Task: estimate the DFT (r2SCAN) result for wurtzite MgTe.
Answer: volume per atom 33.8 A^3/atom
When it is measured, the volume is 33.00 Å³/atom (diffraction).

Task: estimate the DFT (r2SCAN) result for the tetragonal intermetallic Ti2TcFe(311) surface [P4/mmm].
Answer: work function Φ 3.79 eV